DFT results

## BaAs2O6 (C2/c)
r²SCAN results
bulk elastic modulus: 69 GPa

## PbPS$_3$ (No. 14)
PBE results
formation energy per atom: -0.44 eV/atom

## ZnSiF$_6$ (No. 148)
PBE results
magnetic moment per atom: 0.00 μ_B/atom

## cesium thorium chloride Cs$_3$Th$_2$Cl$_9$ (No. 194)
r2SCAN+rVV10 results
magnetic moment per atom: 0.00 μ_B/atom

## sodium niobium selenide NaNbSe$_2$ (No. 194)
r2SCAN+rVV10 results
V/N: 20.1 Å³ per atom
experiment: volume = 20.10 Å³/atom (diffraction)

## MnSeI (No. 12)
r2SCAN+rVV10 results
calculated bandgap energy: 0.00 eV

## intermetallic Er$_2$Mg$_3$ (No. 139), NM calculation
PBE results
bulk elastic modulus: 43 GPa

## ytterbium beryllium oxide YbBeO$_2$ (No. 14)
r²SCAN results
magnetic moment per atom: 0.00 μ_B/atom

## sodium vanadium oxide NaVO$_3$ (No. 12)
r²SCAN results
V/N: 15.3 Å³ per atom
experiment: NaVO3 (Cc): volume = 13.74 Å³/atom (diffraction)

## zinc-blende ZnSe
r²SCAN results
calculated lowest direct bandgap: 1.87 eV
experiment: band gap = 2.82 eV

## C15 GdFe2 (Fd-3m)
r²SCAN results
shear modulus μ: 27 GPa
elastic modulus: 74 GPa

## thallium thulium bismuth telluride Tl$_5$Tm$_2$Bi$_3$Te$_{10}$ (No. 12)
DD-RSH-CAM results
remark: 4f levels left out
calculated DD-RSH-CAM minimum direct gap minus fundamental gap: 0.02 eV